DFT results

awaruite (Ni$_{3}$Fe)
functional: RPBE
density of states within about 0.2 eV of the Fermi level: 0.710 states/eV per atom
mean Fermi velocity: 3.447 10⁵ m/s
spin polarisation near the Fermi level: -59.24 %
largest spin moment on one atom: 3.100 μB
experiment: ordered moment = 2.97 μB (for Fe, neutron diffraction)

Cd1 Pb1 Se2 (P4mm), at 2 GPa
functional: LDA
density of states within about 0.2 eV of the Fermi level: 0.193 states/eV per atom
mean Fermi velocity: 4.899 10⁵ m/s

CrTiCN (R3m), +1% biaxial strain in the (0001) plane
functional: PBEsol
remark: not the ground state
density of states within about 0.2 eV of the Fermi level: 0.703 states/eV per atom
mean Fermi velocity: 2.591 10⁵ m/s
spin polarisation near the Fermi level: 42.70 %
largest spin moment on one atom: 1.793 μB
energy relative to the unstrained cell: 2.102 meV/atom
mean in-plane stress, positive in tension: 4.265 GPa

L12 AuAg3 (Pm-3m)
functional: PBEsol
density of states within about 0.2 eV of the Fermi level: 0.262 states/eV per atom
shear modulus (Hill average): 35.66 GPa
Young's modulus (Hill average): 98.21 GPa
elastic constant C11: 159.3 GPa
elastic constant C12: 120.0 GPa
elastic constant C44: 53.19 GPa

Cu1 O4 Sn2 Zn1 (P4mm), at 2 GPa
functional: PBE+D3(BJ)
density of states within about 0.2 eV of the Fermi level: 0.226 states/eV per atom

cobalt (Fm$\bar{3}$m)
functional: LDA+SOC
density of states within about 0.2 eV of the Fermi level: 1.172 states/eV per atom
mean Fermi velocity: 3.584 10⁵ m/s
largest spin moment on one atom: 1.628 μB
experiment: Co (cubic close-packed (fcc), nanocrystalline, Fm-3m): ordered moment = 1.8 μB (film, 21.6 nm, for Co, 300 K, SQUID magnetometry)

MgCu2-type ScAl$_{2}$
functional: PBE
density of states within about 0.2 eV of the Fermi level: 0.612 states/eV per atom

Ca1 O6 Ru2 Sr1 (Imm2), +2% uniaxial strain along [100], other dimensions held
functional: r2SCAN
density of states within about 0.2 eV of the Fermi level: 0.281 states/eV per atom
spin polarisation near the Fermi level: -99.85 %
largest spin moment on one atom: 1.458 μB

ZrAg (R-3m)
functional: rev-vdW-DF2
density of states within about 0.2 eV of the Fermi level: 1.038 states/eV per atom
mean Fermi velocity: 3.766 10⁵ m/s

Cu1 S2 Zn1 (P3m1), +2% biaxial strain in the (0001) plane
functional: WC
density of states within about 0.2 eV of the Fermi level: 0.483 states/eV per atom
mean Fermi velocity: 3.849 10⁵ m/s

ordered Zn$_{0.25}$Cd$_{0.75}$O (I4mm)
functional: LDA
density of states within about 0.2 eV of the Fermi level: 0.112 states/eV per atom

LaTiAl2O6 (R32)
functional: r2SCAN
density of states within about 0.2 eV of the Fermi level: 0.284 states/eV per atom
spin polarisation near the Fermi level: 100 %
largest spin moment on one atom: 0.952 μB